Computed values

| Formula | Space group | System | Method | Calculated Eg (direct) [eV] | measured |
|---|---|---|---|---|---|
| MgCd2ZnS4 | R3m | - | HSE06 | 2.565 | - |
| B₂AlP₂As | I4̄m2 | - | optB88-vdW | 0.829 | - |
| LiAuH2 | R-3m | - | mBEEF | 0.847 | - |
| Al3P2Sb | P-4m2 | - | LDA | 0.619 | - |
| AlB₅N₆ | P3m1 | +1.5% (0001) biaxial strain | HSE06 | 6.682 | - |
| SrCO3 | Imm2 | - | rMS-RPBEl | 5.408 | - |
| Cd₄Se₃Te | Cm | - | HISS | 1.625 | - |
| stannite copper cadmium tin selenide | - | - | HISS | 1.197 | band gap = 0.89 eV |
| TiSn₃S₈ | R3̄m | - | HSE06 | 1.489 | - |
| lead selenide (PbSe) | R3̄m | - | B3PW91 | 0.525 | PbSe (rocksalt, Fm-3m): smallest direct gap = 0.29 eV (300 K, direct) |
| TiOsAl₂ | F4̄3m | - | PBEsol+SOC | 0.289 | - |
| Ca2TeI2 | R-3m | - | HSE06 | 4.208 | - |
| MgAsPN₄ | Cc | - | r2SCAN50+SOC | 7.201 | - |
| Cs₂SrH₄ | I4/mmm | - | PBEsol | 2.625 | - |
| carbon tetrafluoride phase II | - | - | LDA | 9.668 | - |
| Cs₃RbCu₂P₂ | Pm | - | DD-r2SCANH | 2.110 | - |